At the PBEsol level, Ti₄O (Pm3̄m) shows a directionally averaged bare plasma frequency of 4.156 eV, a directionally averaged resistivity–mean free path product of 10.13 10⁻¹⁶ Ω m², a Poisson's ratio (Hill) of 0.271, an aggregate compressional wave velocity V_P of 7.510 km s⁻¹, a polycrystalline transverse sound velocity of 4.208 km s⁻¹ and a Debye temperature (elastic) of 580.4 K.
According to r2SCAN+D3(BJ), BiSbAlS₄I (Cm) has an I-site bond length averaged over the 14 nearest neighbours of 3.780 Å.
At the PET-OMAD-S (machine-learned potential) level, RbMgRhCl₆ (P312) shows an E_form of -1.40 eV per atom.
At the LDA level, InGa₃As₃N (Pm) (uniaxial strain ∥ [001]: +2.4%) shows a calculated energy band gap of 0.00 eV.
According to HSE06, BaHgGa2Al (I-4m2) (on the lattice of BaZnGa2Al) has a calculated energy band gap of 0.00 eV.
According to MS-PBEl, chalcopyrite silver aluminium diselenide has a calculated direct band gap of 1.573 eV. As measured, it has a band gap of 2.55 eV.
At the r2SCAN level, CdHgSe₂ (P3m1) (superlattice period 3 + 3) (remark: doubtful) shows a κ_l,avg (300 K) of 0.835 W/mK, a phonon thermal conductivity along the c-axis at 300 K of 0.536 W/mK and an isotropic average of the lattice thermal conductivity tensor at 300 K in the absence of isotopic disorder of 0.840 W/mK.
According to GLLB-SC, zinc blende SiGe (under an applied pressure of 6 GPa) has a calculated direct band gap of 2.886 eV.
At the r2SCAN level, ScAsS3Se (P1) (on the lattice of GaAsS3Se) (remark: without LO-TO splitting) shows a top zone-centre optical mode of 400 cm^-1.
At the r2SCAN level, NbFePtPd (I4̄m2) (keeping the VFePtPd lattice) shows an electronic density of states near the Fermi level (within about 0.2 eV) of 0.713 states/eV per atom, a mean Fermi speed of 2.882 10⁵ m/s, a spin polarization around the Fermi energy of -55.58 % and a maximum local spin moment of 2.563 μ_B.
According to r2SCAN, MgAu₂Se₄ (I4₁/a) has an E_form of -0.45 eV per atom.
According to WC, plumbic oxide (PbO₂) (C2/m) has an electronic density of states near the Fermi level (within about 0.2 eV) of 0.142 states/eV per atom.